SrCu4F12 in C2/m by r2SCAN+U => atomic volume 13.1 Å³/atom
tetragonal Zr-Cu-Al compound Zr4CuAl in P4/mmm, tetragonal by r²SCAN => atomic volume 20.0 Å³/atom
Pb18TiGeO22 in I4 by HSE06+D3 => atomic volume 17.7 Å³/atom
GdCdIn2 in Cmcm by r²SCAN => atomic volume 24.4 Å³/atom
Sc4TlS2 in Cmcm by r²SCAN => atomic volume 20.6 Å³/atom
tetragonal BaRuB (barium ruthenium boride) in P4/nmm, tetragonal by r²SCAN => atomic volume 25.8 Å³/atom
rhombohedral ScAlCO in R-3m, rhombohedral by r²SCAN => atomic volume 11.6 Å³/atom [experiment: volume 11.55 Å³/atom (293 K, diffraction)]
monoclinic AgHgS (silver mercury sulfide) in C2/m, monoclinic by r²SCAN => atomic volume 24.2 Å³/atom
tetragonal Zr8Pt24B (zirconium platinum boride) in P4mm, tetragonal, spin polarization neglected by r²SCAN => atomic volume 16.1 Å³/atom
triclinic Sr8Y3Cu8Nb4O29(BO3) in P1, triclinic by r2SCAN+U => atomic volume 12.4 Å³/atom
hexagonal Mg2Sn3O8 (magnesium tin oxide) in P63mc, hexagonal by r2SCAN+rVV10 => atomic volume 12.0 Å³/atom
hexagonal Ru2B3 (ruthenium boride) in P63/mmc, hexagonal by r²SCAN => atomic volume 9.3 Å³/atom [experiment: volume 9.36 Å³/atom (diffraction)]
orthorhombic BaCuSb2 (barium copper antimonide) in Cmcm, orthorhombic by r2SCAN+rVV10 => atomic volume 27.4 Å³/atom
orthorhombic Sc3RuC4 (scandium ruthenium carbide) in Immm, orthorhombic by r²SCAN => atomic volume 11.5 Å³/atom [experiment: volume 11.51 Å³/atom (293 K, diffraction)]
orthorhombic U-Mo compound U2Mo in Fmmm, orthorhombic by r²SCAN => atomic volume 18.8 Å³/atom
orthorhombic Ti2Ge3Si in C2221, orthorhombic by r²SCAN => atomic volume 15.3 Å³/atom
BeCdSn2As4 in I-42m by r²SCAN => atomic volume 25.0 Å³/atom
orthorhombic Co2TaTe2 (cobalt tantalum telluride) in Pbam, orthorhombic by r2SCAN+rVV10 => atomic volume 19.6 Å³/atom
ThB2C in R-3m by r²SCAN => atomic volume 12.4 Å³/atom
Nb3Te2 in I4/mmm by r2SCAN+D3 => atomic volume 22.3 Å³/atom
tetragonal Hf-Au compound HfAu in P4/nmm, tetragonal by GGA-PBEsol => atomic volume 18.8 Å³/atom
cubic Zr4Cu2N (zirconium copper nitride) in Fd-3m, cubic by r²SCAN => atomic volume 16.6 Å³/atom
monoclinic Ge3AsP2 in C2/m, monoclinic by r2SCAN+rVV10 => atomic volume 22.2 Å³/atom
monoclinic YNi3Ge2 (yttrium nickel germanide) in C2/m, monoclinic by r²SCAN => atomic volume 14.8 Å³/atom
LaCuOS in P4/nmm by r²SCAN => atomic volume 16.9 Å³/atom [experiment: volume 17.00 Å³/atom (diffraction)]
tetragonal SnV2O6 (tin vanadium oxide) in P42/mnm, tetragonal by r2SCAN+rVV10 => atomic volume 10.5 Å³/atom
orthorhombic Ba4Ga6O13 (barium gallium oxide) in Iba2, orthorhombic by HSEsol => atomic volume 15.1 Å³/atom
Lu16TaV15O64 in I-4m2 by r²SCAN => atomic volume 12.8 Å³/atom
RbCdBr3 in Pnma by r²SCAN => atomic volume 32.0 Å³/atom
monoclinic PaMnGe (protactinium manganese germanide) in C2/m, monoclinic by r²SCAN => atomic volume 18.0 Å³/atom
orthorhombic BaYFe2O5 (barium yttrium iron oxide) in Pmma, orthorhombic by r2SCAN+U => atomic volume 13.0 Å³/atom [experiment: volume 12.96 Å³/atom (diffraction)]
wurtz-stannite Li2CdSnS4 by HSE => atomic volume 22.9 Å³/atom [experiment: volume 22.48 Å³/atom (296 K, diffraction)]